DFT results

crystal  space group  theory  V/N [Å3/atom]  experiment
strontium orthovanadate  #148  DFT (r2SCAN)  14.1  Sr3V2O8 (R-3m): volume = 14.10 Å³/atom (diffraction)
PrC16Br2  #51  r²SCAN+rVV10  14.9  -
CsBaAu2Al  #63  DFT (r2SCAN)  39.4  -
Zn7BeTeSe7  #160  DFT (r2SCAN)  22.7  -
AgZn2GaS4  #121  hybrid DFT (HSE06)  20.8  -
Ta3WN4  #187  DFT (PBEsol)  10.5  -
chalcopyrite magnesium silicon arsenide  -  DFT (r2SCAN)  23.3  -
Mn2AsTe  #187  DFT (r2SCAN)  20.9  -
HgZn2Be2S5  #4  r²SCAN+rVV10  18.1  -
Cu5Mo4O12  #12  DFT (r2SCAN)  13.0  -
AgRhSe2  #160  r²SCANh  20.7  -
RuSn4Te2  #164  DFT (PBEsol)  26.5  -
CaBe2N2  #127  DFT (r2SCAN)  10.6  CaBe2N2 (I4/mcm): volume = 10.64 Å³/atom (diffraction)
Na3Li12MgV15SiO48  P1  DFT (r2SCAN)  12.0  -
Ti5CN3  #160  DFT (r2SCAN)  10.7  -
Li2Rh2B  #127  DFT (r2SCAN)  12.9  -